* WMoN2 in P3m1, Hf substituting for W (site 2 of 2), 1 in 8: DFT (PBE) lattice parameter along the a axis 5.761 Å, cell parameter along the c axis 5.733 Å, ⟨d⟩ from the doped site to its 6 NNs 2.238 Å, ΔV/V (per-atom volumes) 0.890 %
* Au4Ag in R-3m, (10-11) surface, 10.1 Å film: DFT (PBE) calculated band gap E$_g$ 0.00 eV
* NaGaSe$_2$ in I4/mcm, neutral Ga vacancy defect, 32-site supercell, all Δμ = 0 relative to the elemental phases: DFT (PBEsol) (remark: doubtful) formation enthalpy 4.43 eV
* Pt$_2$CuAl in P4/mmm: DFT (PBE) density of states N(E) averaged over approximately E$_F$ ± 0.4 eV 0.218 states/eV per atom
* Ga2AlN3 in Immm, C substituting for N (site 2 of 2), 6.67% C: DFT-LDA calculated largest spacing between adjacent energy levels near the Fermi level 0.723 eV, calculated energy of the lowest unoccupied state relative to the highest occupied state 0.000 eV [experiment: Ga2AlN3 (alloy, P63mc): band gap = 4.09 eV (film, photoluminescence peak)]
* TiPtSiGe in Pmc2$_1$: DFT (PBE) average volume per atom 16.3 Å³/atom
* chalcopyrite AgInSe2 in I-42d, (110) surface, 12.9 Å film: r2SCAN+D3(BJ)-ATM surface energy per unit area 0.44 J/m²
* In$_3$GaPAs$_3$ in Pmm2, neutral In-on-Ga antisite, 32-site supercell, all Δμ = 0 relative to the elemental phases: r2SCAN meta-GGA (remark: doubtful: it includes the strain energy of another functional's geometry) formation enthalpy 0.15 eV
* ordered Mg$_{0.5}$Cd$_{0.5}$O in P4/mmm: HSE06 hybrid DFT calculated band gap E$_g$ 1.79 eV
* InGaN2 in P-4m2, neutral Ga vacancy, 32-atom cell, from the pure elements: PBE+D3(BJ) (remark: doubtful: it includes the strain energy of another functional's geometry) formation enthalpy 7.35 eV
* ordered Sb$_2$S$_{1.5}$Se$_{1.5}$ in Pmc2$_1$: PBE0@PBE calculated band gap E$_g$ 1.96 eV [experiment: Sb2S1.5Se1.5 (alloy, Pnma): band gap = 1.33 eV (nanostructure, optical absorption)]
* Fe2Co2PtNi3 in P4mm: DFT (PBE) density of states N(E) averaged over approximately E$_F$ ± 0.4 eV 0.845 states/eV per atom, spin polarisation near the Fermi level -49.97 %, largest local magnetic moment (spin contribution) 2.914 μ_B
* W2MoO9 in Cmmm: LAK (remark: doubtful: it includes the strain energy of another functional's geometry) ΔE$_f$ -2.25 eV/atom
* Ga4TeSeS2, atomically thin sheet: HSE06@PBE (remark: doubtful) ionization potential (IP) 6.01 eV
* W in Im$\bar{3}$m: optB86b-vdW density of states N(E) averaged over approximately E$_F$ ± 0.2 eV 0.456 states/eV per atom, average electron speed at the Fermi level 8.258 10⁵ m/s
* GeSiCSn(11$\bar{2}$0) surface in P3m1, 7.4 Å thick: PET-OMAD-S (machine-learned potential) surface energy per unit area 1.00 J/m²
* ordered Sb$_2$Se$_{1.5}$Te$_{1.5}$ in C2/m: PBE+D3(BJ) ΔE$_f$ -0.18 eV/atom
* Ti3CN2 in P-3m1: DFT (PBE) density of states N(E) averaged over approximately E$_F$ ± 0.2 eV 0.393 states/eV per atom, Voigt–Reuss–Hill shear modulus 190.7 GPa, Young's modulus (Voigt–Reuss–Hill average) 462.4 GPa, elastic stiffness coefficient c$_{11}$ 519.2 GPa, elastic stiffness coefficient c$_{12}$ 137.9 GPa, elastic stiffness coefficient c$_{13}$ 149.3 GPa
* Sc$_2$Se$_2$Te in I$\bar{4}$m2: DFT (PBEsol) ΔE$_f$ -1.30 eV/atom
* MnP-type NiSi in Pnma, (100) surface, 5.1 Å film: DFT-LDA workfunction 4.96 eV [experiment: NiSi (Pnma): work function = 4.82 eV]
* hexagonal close-packed Ru(11$\bar{2}$0) surface, 8.2 Å thick: DFT (PBE) mean NN distance 2.609 Å, film thickness (nucleus to nucleus) 6.612 Å, shortest interatomic contact 2.602 Å
* MgCdZn$_3$S$_5$(11$\bar{2}$0) surface in R3m, 7.8 Å thick: DFT (PBEsol) surface energy per unit area 0.45 J/m²
* PtPdSi$_2$ in Pmn2$_1$: DFT (PBEsol) lattice parameter along the a axis 3.546 Å, length of lattice vector b 5.549 Å, cell parameter along the c axis 5.984 Å, volumetric mass density 10.09 g/cm^3, mean NN distance 2.424 Å, shortest interatomic contact 2.415 Å
* Bi$_2$Sb$_4$Te$_9$ in C2/m, sheet, 1-layer: PBE+D3(BJ) mean NN distance 3.025 Å, separation of the outermost nuclei along the surface normal 7.531 Å, lattice parameter along the a axis 4.272 Å, length of lattice vector b 22.25 Å
* MoTeSe, sheet: r2SCAN meta-GGA ionization potential (IP) 5.22 eV
* Zr$_3$CN$_2$ in I4/mmm, N-site O, sublattice concentration 1/10: SevenNet-l3i5 (machine-learned potential) energy of substitution -1.56 eV
* CuPt-ordered In$_{0.5}$Al$_{0.5}$P, neutral P-on-In antisite, 28-site supercell: DFT (PBEsol) average nearest-neighbor outward relaxation at the defect site -0.097 Å, greatest distance moved by any host atom 0.229 Å
* epsilon-TaN(10$\bar{1}$0) surface in P$\bar{6}$2m, 7.6 Å thick: DFT (PBE) mean NN distance 2.095 Å, film thickness (nucleus to nucleus) 5.632 Å, shortest interatomic contact 2.058 Å
* VN in P63/mmc, S substituting for N, 25% S: DFT (PBEsol) density of states N(E) averaged over approximately E$_F$ ± 0.4 eV 0.601 states/eV per atom
* TeSeO$_6$ in P2$_1$/c: PBE+D3(BJ) electron effective mass m* 0.62 m0
* SrCuSb in P6$_3$/mmc, neutral Cu self-interstitial, 24-site supercell: DFT (PBEsol) (remark: doubtful) density of states N(E) averaged over approximately E$_F$ ± 0.4 eV 0.219 states/eV per atom
* Ti2SiGeO8 in Immm: DFT (PBEsol) bulk modulus B 240 GPa